Computed values

* orthorhombic GaAl2B3N6 (No. 38), at 3 GPa: PBE+D3(BJ) lattice parameter a 5.851 Å, unit cell dimension b 2.888 Å, lattice parameter c 14.99 Å, ρ_calc 3.150 g cm⁻³, ⟨d_NN⟩ 1.661 Å, minimum distance from B to its nearest neighbors 1.663 Å
* tetragonal MgZr2N3I (No. 123): PET-OMAD-S (machine-learned potential) incompressibility 110 GPa
* InGaSe2, sheet: HSE06@PBE (remark: doubtful) ionization energy 6.32 eV
* Al (aluminum): DFT-PBEsol volume per atom 16.2 Å³ per atom [measured: volume = 16.41 Å³/atom (diffraction)]
* HfTa3N4 (P4/mmm): LAK N(E_F) 0.386 states/eV per atom
* huntite-type LaFe3B4O12, +1.5% biaxial strain in the (0001) plane: rSCAN (remark: not the ground state; doubtful) electron effective mass m* 6.71 m_e
* tetragonal Cd5S2Se2Te (No. 119): PET-OMat-S (machine-learned potential) (remark: without LO-TO splitting) highest Γ-point phonon frequency 251 1/cm
* trigonal MgCd2S2Se (No. 156), -0.8% biaxial strain in the (11-20) plane: DFT-PBEsol volume per atom 24.9 Å³ per atom
* triclinic Ga7As3PSb3 (No. 1): PET-OMat-S+D3(BJ) (machine-learned potential) volume per atom 24.8 Å³ per atom
* monoclinic ordered Ge0.5Si0.5O2 (No. 4), +0.8% biaxial strain in the (001) plane: DFT-PBEsol volume per atom 15.0 Å³ per atom
* trigonal ordered Hg0.5Zn0.5Se (No. 156), at 1 GPa: SevenNet-l3i5 (machine-learned potential) (remark: without LO-TO splitting) highest Γ-point phonon frequency 194 1/cm
* tetragonal NiGa4 (No. 139): PET-OMat-S (machine-learned potential) volume per atom 17.4 Å³ per atom
* Ba4Cr6MoO16 (Fmm2): PBE+U volume per atom 19.5 Å³ per atom
* monoclinic LiAgCuTe2 (No. 12): DFT-PBEsol ρ_calc 5.659 g cm⁻³, ⟨d_NN⟩ 2.700 Å, lattice parameter a 8.294 Å, unit cell dimension b 7.058 Å, lattice parameter c 5.332 Å, ∠(a, c) of the conventional cell 125.4 deg
* Mg2ZnO3 (P-3m1), -0.8% uniaxial strain along [0001]: PET-OMat-S+D3(BJ) (machine-learned potential) volume per atom 9.5 Å³ per atom
* IrTe2 (C2/m), +2% biaxial strain in the (001) plane: DFT-r2SCAN DOS within ~0.2 eV of E_F 0.190 states/eV per atom, total energy per atom referenced to zero strain 11.86 meV per atom, mean in-plane normal stress in the tension-positive convention 3.880 GPa